Calculations on Cs₅AgCl₄ (I4/mmm) with r2SCAN yield a crystallographic density D_x of 3.384 g/cc, a mean nearest-neighbor separation of 3.498 angstrom, an a of 5.023 angstrom, a lattice parameter c of 35.56 angstrom and a Cl-site bond length averaged over the 6 nearest neighbours of 3.542 angstrom.
With r2SCAN, we obtain for M'-YTaO₄ a crystallographic density D_x of 7.531 g/cc, a mean nearest-neighbor separation of 1.974 angstrom, an a of 5.115 angstrom, a unit-cell edge length b of 5.460 angstrom, a lattice parameter c of 5.305 angstrom and a lattice angle β of the conventional cell of 96.47 °. Measurements on it find a = 5.108 Å (powder XRD, on the paper's own axes). Measurements on YTaO4 (M' monoclinic, P2/c) find a density of 7.55 g/cm³ (lightly doped phosphor).
Calculations on ZrS (P-62m) with r2SCAN yield a crystallographic density D_x of 5.160 g/cc, a mean nearest-neighbor separation of 2.514 angstrom, an a of 6.337 angstrom, a lattice parameter c of 3.422 angstrom and a S-site bond length averaged over the 5 nearest neighbours of 2.574 angstrom.
With r2SCAN, we obtain for KCu₃O₂ (P2) a crystallographic density D_x of 4.631 g/cc, a mean nearest-neighbor separation of 1.957 angstrom, an a of 4.140 angstrom, a unit-cell edge length b of 4.643 angstrom, a lattice parameter c of 9.806 angstrom and a lattice angle β of the conventional cell of 95.31 °.